Crystal & Symmetry & Functional & Remark & Result & observed \\
\hline
Ba2LaTaO6 & P21/c & r2SCAN meta-GGA & - & theoretical min. direct gap 4.23 eV & - \\
KNa2CrO4 & I-42m & r²SCAN+U & - & theoretical min. direct gap 0.70 eV & - \\
CaSiF6 & R-3 & HSE06 hybrid DFT & - & theoretical min. direct gap 10.19 eV & - \\
Rb3CuC4 & I4/mmm & r2SCAN meta-GGA & - & theoretical min. direct gap 2.68 eV & - \\
CuCl & Pa-3 & HSE06 hybrid DFT & - & theoretical min. direct gap 2.18 eV & CuCl (F-43m): band gap 3.4 eV (direct) \\
Ba2NiTcO6 & P63mc & r²SCAN+U & - & theoretical min. direct gap 0.12 eV & - \\
SrCuF4 & I4/mcm & HSE06 hybrid DFT & - & theoretical min. direct gap 5.61 eV; volumetric mass density 4.37 g/cm³ & - \\
Ca4Sb2O & P21/m & HSE06 hybrid DFT & - & theoretical min. direct gap 1.13 eV & - \\
Te2SO7 & Pmn21 & HSE06 hybrid DFT & - & theoretical min. direct gap 4.65 eV & - \\
MgPdF6 & R-3 & HSE06 hybrid DFT & - & theoretical min. direct gap 4.27 eV & - \\
RbNaPb2Se3 & P-1 & HSE06 hybrid DFT & - & theoretical min. direct gap 1.73 eV & - \\
Li2CdSnSe4 & Pmn21 & HSEsol & - & theoretical min. direct gap 2.26 eV; theoretical E_g (with SOC) 2.14 eV; volumetric mass density 4.56 g/cm³; E_hull (compound itself excluded from the hull) -20 meV per atom & Li2CdSnSe4 (Pna21): band gap 2.2 eV (powder, diffuse reflectance); Li2CdSnSe4 (orthorhombic): density 4.511 g/cm³ (calculated from X-ray cell) \\
LiCuSc2S4 & P2/m & r2SCAN meta-GGA & - & theoretical min. direct gap 0.67 eV & - \\
NO2 & R3m & HSE06 hybrid DFT & - & theoretical min. direct gap 2.71 eV & - \\
LiBeSb & P63mc & r²SCANh & - & theoretical min. direct gap 1.86 eV; theoretical E_g (with SOC) 1.30 eV; volumetric mass density 4.53 g/cm³; E_hull (compound itself excluded from the hull) 15 meV per atom & - \\
TeO2 & Ia-3 & r2SCAN meta-GGA & - & theoretical min. direct gap 2.06 eV & TeO2 (alpha-TeO2 (paratellurite), P41212): smallest direct gap 3.79 eV (powder, diffuse reflectance spectroscopy) \\
AgBiS2 & I41/amd & HSE06 hybrid DFT & - & theoretical min. direct gap 0.86 eV & - \\
CsRbPtP2 & Cmcm & HSE06 hybrid DFT & - & theoretical min. direct gap 1.70 eV & - \\
Li2WO4 & P2/c & HSE06 hybrid DFT & - & theoretical min. direct gap 5.00 eV; theoretical E_g (with SOC) 4.89 eV; volumetric mass density 5.84 g/cm³; E_hull (compound itself excluded from the hull) 102 meV per atom & Li2WO4 (R-3): optical gap 4.1 eV (direct-transition Tauc fit, Kubelka-Munk Tauc plot) \\
CaGa2As2 & R-3m & HSE06 hybrid DFT & - & theoretical min. direct gap 0.46 eV & - \\
ZnCrO4 & Cmcm & r2SCAN meta-GGA & - & theoretical min. direct gap 2.24 eV & - \\
HfVF6 & Fm-3m & HSE06 hybrid DFT & - & theoretical min. direct gap 4.13 eV; volumetric mass density 4.20 g/cm³ & - \\
Er(OH)3 & P63/m & HSE06 hybrid DFT & 4f levels left out & theoretical min. direct gap 5.61 eV & - \\
HeSiO2 & Ima2 & PBE0 & - & theoretical min. direct gap 9.56 eV; volumetric mass density 2.12 g/cm³; E_hull (compound itself excluded from the hull) 17 meV per atom & - \\
KNbO3 & P4mm & r2SCAN meta-GGA & - & theoretical min. direct gap 2.90 eV & - \\
Ag2ThF6 & P-62m & HSE06 hybrid DFT & - & theoretical min. direct gap 4.54 eV & - \\
Ca2GeICl4 & P-3m1 & HSE06 hybrid DFT & - & theoretical min. direct gap 0.29 eV & - \\
La2CdZrO6 & P21/c & HSE06 hybrid DFT & - & theoretical min. direct gap 5.58 eV & - \\
PtF4 & Fdd2 & HSE06 hybrid DFT & - & theoretical min. direct gap 3.49 eV & - \\
Ac2MgVO6 & Pmna & PBE+U & - & theoretical min. direct gap 1.52 eV & - \\
half-Heusler LiAlGe & - & HSE06 hybrid DFT & - & theoretical min. direct gap 2.15 eV & - \\
Ti3Ir3Bi2Sb & P3m1 & HSE06 hybrid DFT & - & theoretical min. direct gap 1.71 eV & - \\